DFT results

Task: estimate the r2SCANh result for Mo₃WSe₈ (molybdenum tungsten selenide) (space group Pm, No. 6).
Answer: theoretical energy gap 1.60 eV

Task: estimate the rev-vdW-DF2 result for BiS₂ (bismuth sulfide) (space group C2/m, No. 12) (same cell size and shape as SbS₂).
Answer: theoretical energy gap 0.27 eV
In experiments on BiS2 (monoclinic high-pressure phase, C2/m), the band gap is 1.1 eV (powder, UV-Vis-NIR spectroscopy).

Q: What does evGW0@r2SCAN give for MgHg2ZnTe4 (space group R3m)?
A: The theoretical energy gap is 1.06 eV.

Task: estimate the evGW0@r2SCAN result for Sn₂HfF₈ (tin hafnium fluoride) (space group C2/m, No. 12) (-0.75% (001) biaxial strain).
Answer: theoretical energy gap 6.70 eV

Task: estimate the HISS result for C₃H₅N₉ (space group P-1, No. 2) (+2% (001) biaxial strain).
Answer: theoretical energy gap 5.20 eV

Task: estimate the HSE06 result for melilite-type Ba₂CuGe₂O₇.
Answer: theoretical energy gap 3.62 eV

Q: What does HISS give for the Mn-Al-Ga compound Mn₂Al₃Ga₃ (space group P2/m, No. 10)?
A: The theoretical energy gap is 0.00 eV.

Task: estimate the r2SCAN0 result for GeIF₃ (space group Cmc2₁, No. 36) (under an applied pressure of 3 GPa).
Answer: theoretical energy gap 5.02 eV

Q: What does PBEsol give for the Nb-Co-Ni-Cu compound Nb₄Co₃Ni₃Cu₂ (space group Pm, No. 6) (-1.6% (001) biaxial strain)?
A: The theoretical energy gap is 0.00 eV.

Task: estimate the PBEsol+D3(BJ) result for AgZn₂GaSe₄ (silver zinc gallium selenide) (space group I-42m, No. 121).
Answer: theoretical energy gap 0.66 eV

Q: What does HSE06 give for the Li-Cu compound Li₇Cu (space group Cmmm, No. 65) (remark: doubtful: it relaxed to a cell whose proportions differ from the given one's by over 8%)?
A: The theoretical energy gap is 0.00 eV.

Q: What does HSE12 give for the Rb-K-Cu-Bi compound Rb₂KCu₃Bi₂ (space group R-3m, No. 166)?
A: The theoretical energy gap is 1.77 eV.

Q: What does HISS give for Ba₂PdNiSb₂ (barium palladium nickel antimonide) (space group P-6m2, No. 187) (+1.2% (0001) biaxial strain)?
A: The theoretical energy gap is 0.00 eV.

Task: estimate the SCAN+rVV10 result for CaMg₂MnSe₄ (calcium magnesium manganese selenide) (space group Fmmm, No. 69).
Answer: theoretical energy gap 1.69 eV

Task: estimate the r2SCAN+SOC result for the Lu-Ru-In compound Lu₅Ru₄In (space group P4/mmm, No. 123) (same cell size and shape as Sc₅Ru₄In).
Answer: theoretical energy gap 0.00 eV

Q: What does HSE06 give for WMoRuCo5 (space group Amm2)?
A: The theoretical energy gap is 0.00 eV.

Task: estimate the HSE06@PBE result for ZrSnSe₂S₂ (space group P-4, No. 81) (+1.6% (110) biaxial strain).
Answer: theoretical energy gap 2.04 eV

Task: estimate the PBEsol result for Sr2CaRhS6 (space group P21/c).
Answer: theoretical energy gap 0.00 eV

Q: What does r2SCAN+rVV10 give for the Ca-Ni-Ga compound Ca₄Ni₄Ga (space group C2/m, No. 12)?
A: The theoretical energy gap is 0.00 eV.

Q: What does HSE06 give for KTaO₂ (potassium tantalum oxide) (space group R3m, No. 160)?
A: The theoretical energy gap is 2.29 eV.

Task: estimate the PBEsol result for SnCd₂STe₂ (space group Imm2, No. 44).
Answer: theoretical energy gap 0.00 eV

Q: What does HSE06+D3(BJ) give for HfZrMo₂N₄ (hafnium zirconium molybdenum nitride) (space group P3m1, No. 156)?
A: The theoretical energy gap is 0.00 eV.

Task: estimate the PBEsol result for Ta₄GaGeC₂ (space group P-6m2, No. 187) (same cell size and shape as V₄GaGeC₂).
Answer: theoretical energy gap 0.00 eV

Task: estimate the PBE0 result for RbK₂Cu₃P₂ (rubidium potassium copper phosphide) (space group R-3m, No. 166) (+2.25% axial strain in the [11-20] direction).
Answer: theoretical energy gap 2.79 eV

Task: estimate the r2SCAN-L result for Zr₅S₄ (zirconium sulfide) (space group I4/m, No. 87) (ε_biax = +1.5% in the (001) plane, all other strains zero).
Answer: theoretical energy gap 0.00 eV

Q: What does r2SCAN+rVV10 give for WSn₃S₂Se₆ (space group P2/m, No. 10)?
A: The theoretical energy gap is 0.00 eV.

Task: estimate the HSE12s result for Hf₂VS₆ (hafnium vanadium sulfide) (space group R-3, No. 148).
Answer: theoretical energy gap 0.00 eV

Q: What does HSE06@PBE give for ferroelectric LiNbO3 (space group R3c)?
A: The theoretical energy gap is 5.45 eV.
In the lab, it shows an optical gap of 3.81 eV (optical absorption).

Q: What does rev-vdW-DF2 give for C16H4Cl4P4 (space group P-1) (at 1.5 GPa)?
A: The theoretical energy gap is 0.00 eV.

Q: What does rVV10 give for CaRuAs (space group P4/nmm)?
A: The theoretical energy gap is 0.00 eV.

Q: What does HSE06 give for Sr₂LaNbO₆ (strontium lanthanum niobium oxide) (space group C2/m, No. 12)?
A: The theoretical energy gap is 4.68 eV.

Q: What does PBEsol give for Rb3KCu2Sb2 (space group Pm) (-1.2% uniaxial strain along [100])?
A: The theoretical energy gap is 1.12 eV.